[r²SCAN+rVV10] W₂S₃Se (No. 31), nanosheet, 1 monolayer (remark: doubtful): EA = 3.6 eV
[HSE06@PBE] MgZnSe2 (R3m): calculated band gap = 2.5 eV
[PBEsol] TaWMoN3 (P3m1), Cl substituting for N (next to 3 Mo and 3 W), 1 in 12: a-axis lattice constant = 2.912 angstrom, lattice parameter c = 8.784 angstrom, average distance from the dopant site to its 6 nearest neighbors = 2.412 angstrom, volume change per atom = 5.031 %
[PBE+D3(BJ)] Sb₂SSeI₂ (No. 26), nanosheet, 1 monolayer: EA = 4.3 eV
[PBEsol] ZrNiSi₂ (No. 31), (1 0 0) face, t_film = 3.8 Å: WF = 4.4 eV
[PET-OMat-S (machine-learned potential)] Zn₃Ge (No. 139): cell volume per atom = 16 Å^3/atom
[PBEsol] SrZrO2 (R3m): cell volume per atom = 19 Å^3/atom
[r2SCAN] WMo (No. 74), (0 1 0) face, t_film = 4.4 Å: E_surf = 3.1 J m-2
[PBE+D3(BJ)] SeS₃ (No. 36): formation energy from the elements = 0.1 eV/atom
[MACE-MPA-0 (machine-learned potential)] Sn2SiGeO8 (Immm): cell volume per atom = 11 Å^3/atom
[LDA] BiSbSe₂Te (No. 160), nanosheet, 2 monolayers (remark: doubtful): EA = 5.5 eV
[LDA] TiVSi₄ (No. 38): formation energy from the elements = -0.5 eV/atom
[r2SCAN] 2H-tantalum disulfide: density of electronic states g(E) within roughly 0.2 eV on either side of the Fermi level = 0.720 states/eV per atom
[LDA] NaAlSi, thin (100)-oriented layer, approximately 8 Å thick, with Tl on the outermost Al sites: WF = 3.9 eV
[PET-OMat-S (machine-learned potential)] AlBNSb (No. 160), (112̄0) face, t_film = 5.1 Å: E_surf = 0.6 J m-2
[PBEsol] WMoO₆ (No. 103), Nb substituting for W, 1/4 substitution (remark: doubtful): cell spin magnetic moment = 0.004 Bohr magnetons, maximum local spin moment = 0.000 Bohr magnetons
[PBE] cadmium aluminate (No. 141), In substituting for Cd, 1/4 substitution: a-axis lattice constant = 6.012 angstrom, lattice parameter c = 8.502 angstrom, average distance from the dopant site to its 4 nearest neighbors = 2.117 angstrom, volume change per atom = 0.928 %
[PET-OMAD-S (machine-learned potential)] TiAl₂ (No. 65), (0 1 0) face, t_film = 6.1 Å: E_surf = 1.7 J m-2
[PBEsol] Sn₂GeSi (No. 160), (112̄0) face, H-terminated 6.4 Å slab: surface formation energy with respect to the bulk and H₂ molecules = 0.360 J m-2
[PBE] γ-molybdenum monocarbide: density of electronic states g(E) within roughly 0.2 eV on either side of the Fermi level = 0.218 states/eV per atom, Fermi velocity averaged over the Fermi surface = 5.476 10⁵ m/s
[r2SCAN] cubic K2SiF6 (Fm-3m): calculated largest energy gap near the Fermi level = 8.486 eV, calculated gap between the highest occupied and lowest unoccupied levels = 8.486 eV; vs expt.: optical gap = 9.6 eV (powder, 7.3 K, exciton peak in synchrotron VUV luminescence excitation spectrum)
[rVV10] manganese(III) chloride (No. 153), nanosheet, 1 monolayer (remark: not the ground state): maximum local spin moment = 3.422 Bohr magnetons
[PBE] GaAl₅N₆ (No. 8), neutral missing N atom (site 6 of 6), 36 atoms per supercell: cell spin magnetic moment = 0.999 Bohr magnetons, maximum local spin moment = 0.178 Bohr magnetons
[mBJ] HgZn₄Te₅ (No. 8): calculated largest energy gap near the Fermi level = 1.244 eV, calculated gap between the highest occupied and lowest unoccupied levels = 1.244 eV
[WC] C14 CaMg₂, neutral Mg-on-Ca antisite defect, 36 atoms per supercell: density of electronic states g(E) within roughly 0.4 eV on either side of the Fermi level = 0.642 states/eV per atom
[HSE06] PZT 50/50 (No. 99), neutral missing Pb atom (site 2 of 2), 30 atoms per supercell: calculated largest energy gap near the Fermi level = 1.685 eV, calculated gap between the highest occupied and lowest unoccupied levels = 1.393 eV
[r2SCAN] W₃MoSe₈ (No. 25), Cl substituting for Se (site 3 of 4), 1/16 substitution (remark: doubtful): cell spin magnetic moment = 0.250 Bohr magnetons, maximum local spin moment = 0.067 Bohr magnetons
[PBE] CoCu (No. 10), (0 0 1) face, t_film = 22.3 Å: total magnetic moment per atom = 0.8 μB per atom
[PET-OMat-S (machine-learned potential)] Ge₅Si₂C (No. 156), neutral missing C atom, 32-atom supercell, elemental reference states: formation energy E_f = -1.6 eV
[PBEsol] 4H-Ge (P63/mmc): a-axis lattice constant = 4.020 angstrom, lattice parameter c = 13.15 angstrom; vs expt.: a = 3.99, c = 13.107 Å (4-layer polytype, powder X-ray diffraction refinement)
[HSE06] GeSb₂Se₂Te₂ (No. 160): calculated band gap = 0.7 eV
[r2SCAN] TaNb3N4 (P-6m2), (11-20) surface, 4.4 Å film (remark: doubtful: it includes the strain energy of another functional's geometry): E_surf = 2.7 J m-2